Calculated properties

We ran PBE+D3(BJ) on rutile germanium oxide (P42/mnm) ((001) in-plane biaxial strain of -2.4%) and found that its volume is 9 Å³ per atom. In the lab, unstrained GeO2 (P42/mnm) shows a volume of 9.23 Å³/atom (diffraction).

We ran LDA on face-centered cubic hafnium metal and found that its volume is 21 Å³ per atom. When Hf (P63/mmc) is measured, the volume is 22.35 Å³/atom (diffraction).

We ran PBE on Cu (Fm-3m) (-0.8% biaxial strain in the (001) plane) and found that its volume is 12 Å³ per atom. Experiment gives unstrained Cu (Fm-3m) a volume of 11.79 Å³/atom (293 K, diffraction).

When platinum (Fm-3m) is calculated with PBEsol, the volume is 15 Å³ per atom. Measurements on it find a volume of 15.08 Å³/atom (diffraction).

We ran PBEsol on Al3P2Sb (Imm2) and found that its volume is 23 Å³ per atom.

When rock-salt ZrC (Fm-3m) is calculated with r2SCAN, the volume is 13 Å³ per atom. In the lab, it shows a volume of 12.98 Å³/atom (298 K, diffraction).

When rock-salt scandium monosulphide (at 4 GPa) is calculated with MACE-MPA-0 (machine-learned potential), the volume is 17 Å³ per atom. In the lab, ScS (Fm-3m) at ambient pressure shows a volume of 17.23 Å³/atom (diffraction).

When galena (lead sulphide) (Fm-3m) (at 1 GPa) is calculated with PBEsol, the volume is 25 Å³ per atom. When PbS (Fm-3m) at ambient pressure is measured, the volume is 25.86 Å³/atom (120 K, diffraction).

When cubic scandium(III) nitride (at 6 GPa) is calculated with PET-OMAD-S (machine-learned potential), the volume is 11 Å³ per atom. Experimentally, ScN (Fm-3m) at ambient pressure has a volume of 10.94 Å³/atom (diffraction).

We ran PBE on CuPt-ordered InGaP2 (R3m) and found that its volume is 24 Å³ per atom.

When La2Bi (I4/mmm) is calculated with PBEsol, the volume is 33 Å³ per atom.

When rock-salt zirconium(III) nitride is calculated with CHGNet 0.3.0 (machine-learned potential), the volume is 12 Å³ per atom. As measured, it has a volume of 11.99 Å³/atom (diffraction).